Calculated properties

When monoclinic Cu3In2AlO6 (C2/m) (under 3 GPa pressure) is calculated with DFT (PBE) (remark: doubtful), the hole mass (harmonic mean over directions) is 3.527 m_e.
We ran r2SCAN+D3(BJ) on 4H-carborundum (initial space group P63mc, form 2) and found that its energy relative to the Imm2 structure is -763.6 meV/atom.
We ran DFT-LDA on rhombohedral ordered Zr0.2Ti0.8N (R-3m) (-0.8% isotropic strain within the (0001) plane) and found that its volume is 9.5 Å³ per atom.
When rhombohedral InGaScAlS6 (R3) is calculated with DFT (PBE) (remark: doubtful: it includes the strain energy of another functional's geometry), the formation energy is -0.96 eV per atom.
When monoclinic ordered In0.2Ga0.4Al0.4N (Cm) is calculated with PET-MAD-S 1.6+D3(BJ) (machine-learned potential), the formation energy is -0.96 eV per atom.
As measured, Pd3P (Pnma) has a = 5.971, b = 7.445, c = 5.166 Å (diffraction, on the paper's own axes) and a density of 10.275 g/cm³ (x-ray). When cementite-type Pd3P is calculated with r2SCAN meta-GGA, the lattice constant a is 6.004 Å, the lattice constant b is 7.481 Å, the lattice constant c is 5.235 Å, the density is 9.893 g/cm³, the mean distance to the nearest neighbour is 2.321 Å and the shortest distance from Pd to its first shell of neighbours is 2.310 Å.
When rhombohedral ordered NaTa0.5Nb0.5O3 (R3) (+3% (0001) biaxial strain, out-of-plane dimension fixed) is calculated with DFT (PBE), the mean distance to the nearest neighbour is 2.050 Å, the shortest distance from Ta to its first shell of neighbours is 1.915 Å and the longest distance from Ta to its first shell of neighbours is 2.146 Å.
When Ni7Cu6Ge2 (Fd-3m) is calculated with DFT (PBE), the net magnetic moment is 0.00 μB per atom.
When rhombohedral MgNi3Zn3O8 (R-3m) is calculated with PBE+U, the lattice constant a is 5.978 Å and the lattice constant c is 14.52 Å.
When CdF2 (Fm-3m) is measured, the static permittivity is 8.33 (300 K, 100 kHz to 10 MHz). We ran DFT (PBE) on fluorite CdF2 (Fm-3m) and found that its static dielectric constant is 9.5.
We ran DFT (PBE) on rhombohedral InGaZnO4 (indium gallium zinc oxide) (R3m) and found that its formation energy is -1.64 eV per atom.
As measured, AgCl (Fm-3m) has a volume of 21.33 Å³/atom (diffraction). We ran PET-MAD-S 1.6 (machine-learned potential) on AgCl (Pm-3m) and found that its volume is 19.9 Å³ per atom.